Calculations on Cs2KOF [C2/m] with DFT-r2SCAN yield a formation enthalpy of -1.8 eV per atom.
Calculations on LiCu2SnS4 [I-42m] with DFT-r2SCAN yield a mass density of 3.98 g/cm3, an atomisation energy per atom of 3.68 eV per atom and a DOS(EF) of 0.701 per eV per atom.
Calculations on LiFeNbO4 [Cm] with r2SCAN+U yield a lower of the donor d fraction at the top of the valence band and the acceptor d fraction at the bottom of the conduction band of 79 %.
With DFT-r2SCAN, we obtain for V6Ge2C [P-62m] a K0 of 195 GPa.
Calculations on CrTeI [Pmma] with r2SCAN+rVV10 yield a V/N of 29 Å³ per atom.
Calculations on SrAlO(BO3) [P-6] with DFT-HSE06 yield a computed minimum direct band gap of 6.30 eV.
Calculations on NiBi3 [Pnma] with r2SCAN+rVV10 yield a magnetic moment of 0.0 μB/atom.
With r2SCAN+rVV10, we obtain for Bi2MnGaO6 [Cm] a site magnetic moment (max.) of 3.21 Bohr magnetons, a μ_0M_s of 0.36 T and a ferromagnetic stabilization energy relative to the lowest competing magnetic order of 11 meV per magnetic atom.
Calculations on Mn4Fe5Co [P4/nmm] with DFT-r2SCAN yield a formation enthalpy of 0.0 eV per atom.
With DFT-HSE06, we obtain for Mn7Zr2S11 [C2/m] a computed minimum direct band gap of 1.48 eV.
Calculations on W4MnFeB4 [P4/mbm] with DFT-r2SCAN yield a magnetic moment of 0.0 μB/atom.
Calculations on MgMn6Ga4Sn2 [P6/mmm] with DFT-r2SCAN yield a site magnetic moment (max.) of 3.47 Bohr magnetons, a μ_0M_s of 0.00 T, a magnitude of the spin polarization at the Fermi level of 0.0 % and a ferromagnetic stabilization energy relative to the lowest competing magnetic order of -83 meV per magnetic atom.
Calculations on Pd2Zn [Pnma] with DFT-r2SCAN yield a magnetic moment of 0.0 μB/atom.
Calculations on LiCo2VS4 [Fmm2] with DFT-r2SCAN yield a formation enthalpy of -0.9 eV per atom.
Calculations on CuNbS3 [C2/m] with r2SCAN+rVV10 yield an area-normalized exfoliation energy of 20.6 meV/Å^2.
Calculations on Lu2Hf6O15 [P1] (no spin) with r2SCANh yield a V/N of 12 Å³ per atom.
Calculations on BaTlSn [P6_3/mmc] with DFT-r2SCAN yield a formation enthalpy of -0.6 eV per atom.
With DFT-PBE, we obtain for Sc5Pt8Al3 [Pm-3m] a formation enthalpy of -1.1 eV per atom.
With DFT-r2SCAN, we obtain for LiMnN [F-43m] a site magnetic moment (max.) of 3.74 Bohr magnetons, a μ_0M_s of 0.00 T and a ferromagnetic stabilization energy relative to the lowest competing magnetic order of -404.5 meV per magnetic atom.
Calculations on scheelite-type CaZnF4 with G0W0 from r2SCAN yield an offset of the lowest direct bandgap above the fundamental bandgap in one-shot GW before excitonic corrections of 0.00 eV.
Calculations on AgPdF6 [P-1] with DFT-PBE yield a mass density of 4.66 g/cm3, an energy above the convex hull of competing phases of -63 meV/atom and an atomisation energy per atom of 2.88 eV per atom.
Calculations on Rh2TaSbO8 [Imm2] with DFT-r2SCAN yield a mass density of 7.97 g/cm3 and an atomisation energy per atom of 5.37 eV per atom.
Calculations on LiCrS2 [Fd-3m] with r2SCAN+rVV10 yield a V/N of 16 Å³ per atom. In experiments on LiCrS2 (P-3m1), the volume is 15.57 Å³/atom (diffraction).
With r2SCAN+U+V, we obtain for Cs2KNiF6 [I4/mmm] (element: Ni) an average Hubbard interaction ⟨U⟩ by the linear-response (LR) method at the r2SCAN level of 6.78 eV and an average metal–ligand intersite Hubbard V from linear response (r2SCAN) of 1.94 eV.
With DFT-HSE06, we obtain for NaLaMgWO6 [C2/m] a V/N of 12 Å³ per atom. Measurements on it find a volume of 12.05 Å³/atom (diffraction).
With DFT-HSE06, we obtain for thallium gallium selenide (TlGaSe2) [I4/mcm] a computed VBM–CBM gap of 1.1 eV. In experiments on TlGaSe2 (monoclinic, C2/c), the band gap is 1.95 eV (indirect).
With DFT-r2SCAN, we obtain for NbMn2 Laves phase a site magnetic moment (max.) of 2.98 Bohr magnetons, a μ_0M_s of 0.00 T and a magnitude of the spin polarization at the Fermi level of 0.0 %.
Calculations on LiVF3 [R-3] with r2SCAN+rVV10 yield a magnetic moment of 0.0 μB/atom.
Calculations on LiGe [I41/a] with DFT-r2SCAN yield a mass density of 3.87 g/cm3, an energy above the convex hull of competing phases of -21 meV/atom, an atomisation energy per atom of 3.03 eV per atom and a DOS(EF) of 0.06 per eV per atom. In the lab, LiGe (I41/a) shows a density of 3.75 g/cm³.
Calculations on LiPbAcO4 [P4/nmm] with DFT-r2SCAN yield a V/N of 15 Å³ per atom.
With DD-RSH-CAM with spin-orbit coupling, we obtain for KSrCl3 [R3c] a computed difference between the lowest direct and fundamental band gaps (E_dir − Eg) in DD-RSH-CAM of 0.00 eV.
With DFT-PBE, we obtain for Cr2O2(BO3) [C2/c] a shear modulus of 112 GPa and a tensile modulus of 284 GPa.